Simulation summary

BiO3Ru (space group R-3); PBE+D3(BJ); computed bandgap energy 0.00 eV
N5Nb2Ta2Zr (space group R3m); r2SCAN (remark: doubtful); near-Fermi-level density of states (DOS, window half-width ≈ 0.2 eV) 0.438 states/eV per atom
Cd2HgSeTe2 (space group P3m1), -0.75% biaxial strain in the (0001) plane; PBEsol0 (remark: doubtful: the run may have ended in a false, metastable or unconverged electronic or spin state); computed bandgap energy 0.00 eV
HfMoN2 (space group P-3m1); PBE; enthalpy of formation -0.85 eV/atom
Al2Co2Cu (space group I4/mmm); SevenNet-l3i5 (machine-learned potential); Voigt–Reuss–Hill shear modulus 51.75 GPa; Young's modulus (Voigt–Reuss–Hill average) 140.4 GPa; elastic stiffness constant C11 203.5 GPa; elastic stiffness constant C12 157.8 GPa; elastic stiffness constant C13 144.9 GPa; elastic stiffness constant C33 175.5 GPa
In2Te3, sheet, -1% biaxial strain in its plane; PBE+D2; near-Fermi-level density of states (DOS, window half-width ≈ 0.2 eV) 0.388 states/eV per atom
InS2Tl-III (space group P6_3/mmc); SevenNet-0 (machine-learned potential); elastic stiffness constant C44 14.17 GPa; Poisson's ratio ν_H in the Hill approximation 0.325; isotropic aggregate V_P 3.161 km s⁻¹; transverse sound velocity v_t of the polycrystalline aggregate 1.611 km s⁻¹; θ_D^el 184.3 K
CuPt-ordered In0.5Ga0.5As, +4.5% biaxial strain in the (0001) plane; PET-OMat-S (machine-learned potential); wavenumber of the lowest-lying optical phonon at the Brillouin zone centre (negative if imaginary) 46.62 cm-1
NbO5Ta (space group Pmc2_1); HSE06@PBE; computed bandgap energy 4.64 eV
FeLa2BiO6 (space group R-3); MACE-MPA-0 (machine-learned potential); Voigt–Reuss–Hill shear modulus 33.83 GPa; Young's modulus (Voigt–Reuss–Hill average) 90.57 GPa; elastic stiffness constant C11 190.5 GPa; elastic stiffness constant C12 92.89 GPa; elastic stiffness constant C13 46.15 GPa; elastic stiffness constant C33 125.5 GPa
Se3W (space group P-42_1m), +0.8% biaxial strain in the (001) plane; PBE+D3(BJ); V/N 34.0 Å³ per atom
PbS2Sn (space group Imma); PBEsol; density 6.561 g/cm^3; mean distance to the closest neighbouring atom 2.894 Å; lattice constant a 8.232 Å; lattice parameter b 11.65 Å; cell parameter along the c axis 8.237 Å [experimental value: PbS2Sn (teallite, Pnma): density 6.57 g/cm³ (calculated from X-ray cell)]
fcc Pd, +1% biaxial strain in the (001) plane; PBE; computed bandgap energy 0.00 eV [experimental value: unstrained Pd (Fm-3m): band gap 0 eV (a metal, no gap)]
FeNi (space group C2/m); PBEsol; near-Fermi-level density of states (DOS, window half-width ≈ 0.2 eV) 0.887 states/eV per atom; average v_F 2.982 10⁵ m/s; spin polarization near the Fermi level -62.81 %; largest local magnetic moment (spin contribution) 2.625 μ_B [experimental value: FeNi (alloy, Fm-3m): ordered moment 2.6 μB (for Fe, neutron diffuse scattering)]
VHfTaS6 (space group P3m1), +2% uniaxial strain along [1-100]; PBE+D3(BJ); magnetic moment per atom 0.12 μ_B/atom
AsAuCa2 (space group Fm-3m), -3% biaxial strain in the (110) plane; PBEsol; total energy per atom referenced to zero strain 16.32 meV atom⁻¹; mean biaxial stress (tension positive) -4.002 GPa
ordered Ge1.5Si1.5N4 (space group Pm), -1.5% biaxial strain in the (001) plane; PBEsol; V/N 11.2 Å³ per atom
AsNi2SbZn2 (space group P4mm); PBEsol; enthalpy of formation -0.13 eV/atom
CsCl-type LuHg (space group Pm-3m); PBEsol; V/N 23.2 Å³ per atom [experimental value: volume 23.46 Å³/atom (diffraction)]
Ba3O9Ti2Zr (space group P4/mmm); WC (remark: doubtful); hole eff. mass (directional harmonic avg.) 1.176 m_0
ScInGa2O6 (space group R3), +1% uniaxial strain along [1-100]; PBEsol; total energy per atom referenced to zero strain 0.675 meV atom⁻¹; uniaxial tensile stress (negative in compression) 2.150 GPa
AlB3P4 (space group Pmm2), at 1 GPa; PBE+D3(BJ); lattice constant a 3.329 Å; lattice parameter b 6.551 Å; cell parameter along the c axis 5.965 Å; density 2.340 g/cm^3; mean distance to the closest neighbouring atom 1.906 Å; average P-site bond length (first coordination sphere) 1.907 Å
CoRuSi4 (space group R-3m), at 5 GPa; r2SCAN; V/N 13.3 Å³ per atom
SiGe (space group P3m1), at 3 GPa; LAK; V/N 21.4 Å³ per atom
SnS, sheet; PBE+D3(BJ); E_vac − E_VBM 4.60 eV
As3Ga2In (space group I-4m2), -1.6% biaxial strain in the (001) plane; GFN1-xTB (tight binding); wavenumber of the lowest-lying optical phonon at the Brillouin zone centre (negative if imaginary) 31.12 cm-1
GePtSeTe (space group R3m); PBEsol; enthalpy of formation -0.13 eV/atom
La2O6ScY (space group P3m1); PBEsol; computed smallest valence-to-conduction band gap at the same k-point 3.687 eV
Ho2Mn3O14Sb3 (space group C2/m); PBE+U; enthalpy of formation -2.46 eV/atom
demicheleite-(Br) (BiSBr) (space group Pnma); PBE+D3(BJ); lattice constant a 8.156 Å; lattice parameter b 4.054 Å; cell parameter along the c axis 9.717 Å; density 6.635 g/cm^3; mean distance to the closest neighbouring atom 2.768 Å; minimum first-shell distance around Br 3.044 Å [experimental value: a = 8.02, b = 4.01, c = 9.7 Å (diffraction, on the paper's own axes), density 6.83 g/cm³ (298 K, X-ray)]
Cd8Se5Te3 (space group P3m1), -3% biaxial strain in the (0001) plane; PET-OMat-S (machine-learned potential); V/N 31.1 Å³ per atom
Al3AsPSb (space group P3m1), -4.5% biaxial strain in the (0001) plane; LAK; computed smallest valence-to-conduction band gap at the same k-point 1.219 eV